Simulation summary

La3MnFeS7 (P63)
functional: hybrid DFT (HSE06)
calculated smallest valence-to-conduction band separation at the same k-point: 2.33 eV

C12H6N2S4 (P21/c, monoclinic)
functional: r2SCAN+rVV10
calculated smallest valence-to-conduction band separation at the same k-point: 1.88 eV

TlFeSbF6 (P1)
functional: hybrid DFT (HSE06)
calculated smallest valence-to-conduction band separation at the same k-point: 3.79 eV
calculated E_gap with SO coupling: 3.57 eV

PbRb2SSe (P21/m, monoclinic)
functional: hybrid DFT (HSE06)
calculated smallest valence-to-conduction band separation at the same k-point: 2.01 eV
calculated E_gap with SO coupling: 1.59 eV
calculated direct band gap with SOC: 1.85 eV

B2EuGeO6 (R-3, rhombohedral)
functional: hybrid DFT (HSE06)
calculated smallest valence-to-conduction band separation at the same k-point: 2.43 eV

rock-salt MnTe (Fm-3m)
functional: hybrid DFT (HSE06)
calculated smallest valence-to-conduction band separation at the same k-point: 1.86 eV
calculated E_gap with SO coupling: 0.79 eV
experiment: MnTe (NiAs type, P63/mmc): smallest direct gap 1.3 eV (approximate); MnTe (hexagonal, P63/mmc): optical gap 1.25 eV (300 K, optical absorption and reflection)

Sr2LuCrO6 (C2/m)
functional: r2SCAN+U
calculated smallest valence-to-conduction band separation at the same k-point: 0.48 eV

Li6CuF12 (R-3)
functional: hybrid DFT (HSE06)
calculated smallest valence-to-conduction band separation at the same k-point: 0.06 eV

BaLi2S4Sn (I-42m, tetragonal)
functional: DFT (r2SCAN)
calculated smallest valence-to-conduction band separation at the same k-point: 2.93 eV
calculated E_gap with SO coupling: 2.93 eV
experiment: band gap 3.07 eV (powder)

Er3Na3Te8Th (R-3m, rhombohedral)
functional: r2SCAN+rVV10
remark: 4f levels left out
calculated smallest valence-to-conduction band separation at the same k-point: 1.50 eV
calculated E_gap with SO coupling: 1.19 eV
calculated direct band gap with SOC: 1.19 eV

CuO8P2V (P21/m, monoclinic)
functional: DFT (r2SCAN)
calculated smallest valence-to-conduction band separation at the same k-point: 0.60 eV

Cu2Li2S4Ti (I-42m, tetragonal)
functional: hybrid DFT (HSE06)
calculated smallest valence-to-conduction band separation at the same k-point: 2.91 eV
calculated E_gap with SO coupling: 2.73 eV

C10H20O2 (P21)
functional: hybrid DFT (HSE06)
calculated smallest valence-to-conduction band separation at the same k-point: 7.25 eV
calculated E_gap with SO coupling: 7.21 eV

Cu3NbSe3Te (R3m, rhombohedral)
functional: hybrid DFT (HSE06)
calculated smallest valence-to-conduction band separation at the same k-point: 2.50 eV
calculated E_gap with SO coupling: 1.82 eV
calculated direct band gap with SOC: 2.48 eV

Cd2Na3O6Sb (C2/m, monoclinic)
functional: hybrid DFT (HSE06)
calculated smallest valence-to-conduction band separation at the same k-point: 3.28 eV
calculated E_gap with SO coupling: 3.15 eV
calculated direct band gap with SOC: 3.28 eV

FeHfO6Tl2 (R3, rhombohedral)
functional: hybrid DFT (HSE06)
calculated smallest valence-to-conduction band separation at the same k-point: 0.92 eV